Simulation summary

formula & space group & system & method & result & lab value \\
\hline
barium fluorozirconate (BaZrF₆) & Fm-3m, #225 & in the SrZrF₆ lattice & evGW0@r2SCAN & calculated lowest direct bandgap 11.20 eV & - \\
LiRhAl₂ & Fm-3m, #225 & - & DFT-PBEsol & average volume per atom 13.4 A^3/atom & volume = 13.35 Å³/atom (diffraction) \\